{"compound": "(001)-oriented SbVO4 surface", "space_group": "No. 14", "system": "5.2 Å film", "method": "WC", "remark": "not the ground state", "E_vac − E_VBM [eV]": 6.3}
{"compound": "sylvanite AuAgTe4", "measured": "b = 4.478 Å (X-ray structure refinement, on the paper's own axes)", "method": "PBEsol", "lattice parameter a [angstrom]": 8.842, "unit cell dimension b [angstrom]": 4.356, "cell length c [angstrom]": 10.09}
{"compound": "(11-20)-oriented Na2Li2CaBi2 surface", "space_group": "No. 166", "system": "7.4 Å film", "method": "HSE06", "E_vac − E_VBM [eV]": 4.1}
{"compound": "YGaI4", "space_group": "No. 12", "system": "freestanding sheet, 3 layers", "method": "rVV10", "electron affinity χ [eV]": 4.2}
{"compound": "HfTaFe4", "space_group": "No. 216", "method": "PBEsol+DMFT", "maximum long-time d-shell magnetic moment in the paramagnetic phase [μB]": 0.845, "largest instantaneous d-shell magnetic moment [μB]": 1.996}
{"compound": "Hf2Ir", "space_group": "No. 139", "method": "PBEsol", "Debye temperature from elastic constants [K]": 242.9}
{"compound": "ScAu2Zn", "space_group": "Fm-3m", "system": "Nb substituting for Sc, 12.5% Nb", "method": "r²SCAN+SOC", "mean density of states in a window of roughly ±0.4 eV centred on E_F [states/eV per atom]": 0.439}
{"compound": "Cu2O", "space_group": "Pn-3m", "system": "Cr substituting for Cu, 1 in 16", "method": "TASK", "net magnetic moment of the simulation cell (spin only) [μB]": 5, "highest spin moment of any atom [μB]": 4.147}